Simulation summary

Formula & Symmetry & Case & Functional & Remark & Result & experiment \\
\hline
PbCdSeTe & No. 160 & - & PET-OMat-S (machine-learned potential) & - & heat of formation -0.42 eV/atom & - \\
ZrWC & No. 156 & -2.25% (11-20) biaxial strain, out-of-plane dimension fixed & RPBE & - & near-Fermi-level density of states (DOS, window half-width ≈ 0.2 eV) 0.560 states/eV per atom; Fermi velocity averaged over the Fermi surface 2.263 10⁵ m/s & - \\
BeV2In2 & Cmce & - & DFT (PBE) & - & largest local magnetic moment (spin contribution) 0.000 μ_B & - \\
Ba3Zr2TiO9 & P4/mmm & +0.5% uniaxial strain along [110] & DFT (r2SCAN) & - & computed E$_g$^dir 2.417 eV & - \\
FeCoPd & No. 44 & - & PET-OMat-S (machine-learned potential) & - & bulk elastic modulus 104 GPa & - \\
rock-salt sodium fluoride & - & +2% (111) biaxial strain, out-of-plane dimension fixed & DFT (PBE) & - & lowest q = 0 optical phonon frequency ν$_{opt}$ (minus sign if imaginary) 204.8 cm^-1; average high-frequency dielectric constant 1.843; direction-averaged n(0) 1.358; signed birefringence (n$_ε$ − n$_ω$) 0.000 & unstrained NaF (Fm-3m): refractive index 1.327 (298 K); unstrained NaF (rocksalt, Fm-3m): electronic permittivity 1.74 (long-wavelength electronic) \\
Ca$_2$ZnN$_2$ & No. 139 & - & PBEsol+D3(BJ) & - & computed E$_g$^dir 0.919 eV & smallest direct gap 1.9 eV (crystalline Ca2ZnN2, powder) \\
LaZn2 & Imma & - & PW91 & - & near-Fermi-level density of states (DOS, window half-width ≈ 0.2 eV) 0.856 states/eV per atom & - \\
Co$_3$Ni$_3$Cu$_2$ & No. 25 & -1% (100) biaxial strain & PET-OMat-S (machine-learned potential) & - & strain-induced change in total energy 2.418 meV atom⁻¹; average in-plane stress (tensile positive) -3.544 GPa & - \\
Mg$_3$Cd$_2$O$_5$ & No. 139 & +2.4% (100) biaxial strain, out-of-plane dimension fixed & vdW-DF-cx & doubtful & harmonic average of the effective mass of holes over crystal directions 0.743 m0 & - \\
InAlN2 & Cm & -1.2% biaxial strain in the (100) plane & PET-OMAD-S (machine-learned potential) & - & mean atomic volume 12.6 Å^3/atom & - \\
CdMn4P4S & I4/mmm & - & MACE-MPA-0 (machine-learned potential) & - & mean atomic volume 17.8 Å^3/atom & - \\
TiGe & No. 225 & - & MACE-MPA-0 (machine-learned potential) & - & bulk elastic modulus 128 GPa & - \\
Ba$_2$ZrTiO$_6$ & No. 225 & constrained to the Pb$_2$ZrTiO$_6$ lattice & DFT (r2SCAN) & - & average nearest-neighbour interatomic distance 2.155 angstrom; average Ba-site bond length (12 nearest neighbors) 2.862 angstrom & - \\
Bi2S3 & - & sheet & DFT (PBE) & - & valence band maximum below the vacuum level 6.44 eV & - \\
MoCrSe$_6$ & No. 6 & P = 3 GPa & rVV10 & - & a 5.654 angstrom; cell length b 6.898 angstrom; c 5.964 angstrom; volumetric mass density 5.072 g/cm3; average nearest-neighbour interatomic distance 2.246 angstrom; shortest Cr nearest-neighbour distance 2.149 angstrom & - \\
bismuth telluroiodide & - & two-dimensional crystal & PBE+rVV10L & - & lowest q = 0 optical phonon frequency ν$_{opt}$ (minus sign if imaginary) 61.48 cm^-1 & - \\
NaSbF6 & Fm-3m & +0.8% uniaxial strain along [110] & DFT (r2SCAN) & doubtful & harmonic average of the effective mass of holes over crystal directions 5.425 m0 & - \\
Mn3Pt & Pm-3m & - & DFT (PBEsol) & not the ground state & near-Fermi-level density of states (DOS, window half-width ≈ 0.2 eV) 1.206 states/eV per atom; near-E$_F$ spin polarization 15.64 %; G$_{VRH}$ 194.0 GPa; Young's modulus (Voigt–Reuss–Hill average) 476.9 GPa; elastic modulus C$_{11}$ 471.6 GPa; elastic modulus C$_{12}$ 204.4 GPa & - \\
lanthanum scandate & No. 156 & P = 16 GPa & DFT (r2SCAN) & - & a 3.620 angstrom; c 5.531 angstrom; volumetric mass density 6.135 g/cm3; average nearest-neighbour interatomic distance 2.155 angstrom; shortest Sc nearest-neighbour distance 1.970 angstrom; maximum distance from Sc to its first-shell neighbors 2.109 angstrom & LaScO3 (perovskite, Pnma) at ambient pressure: density 5.786 g/cm³ (from unit-cell volume) \\
SnGeSi$_2$O$_8$ & No. 71 & +1.5% shear, axes [001] and [100] & DFT (PBEsol) & - & ε(0) 14.3 & - \\
GaAl$_2$P$_3$ & No. 156 & constrained to the GaAl$_2$As$_3$ lattice & DFT (PBE) & - & average nearest-neighbour interatomic distance 2.481 angstrom; average P-site bond length (4 nearest neighbors) 2.484 angstrom & - \\
Ga$_3$PAs$_2$ & No. 156 & P3m1 configuration, 33% heteroatomic pairs & RPBE & doubtful: it includes the strain energy of another functional's geometry & ΔE relative to the P63mc configuration -0.015 meV atom⁻¹ & - \\
t-selenium & - & -3.6% (0001) biaxial strain, out-of-plane dimension fixed & PBE+D3(BJ) & - & lowest q = 0 optical phonon frequency ν$_{opt}$ (minus sign if imaginary) 139.5 cm^-1 & - \\